Calculated properties

alpha-germanium selenide (Pnma), two-dimensional structure, 2 layers by RPBE → ionization potential 4.46 eV [measured: GeSe (orthorhombic (GeS-type, Pnma)): ionisation energy 5.47 eV (photoemission)]
CdSiAs2 (cadmium silicon arsenide) (R3m), (11-20) surface plane, 8.2 Å film by DFT (PBEsol) → ionization potential 4.91 eV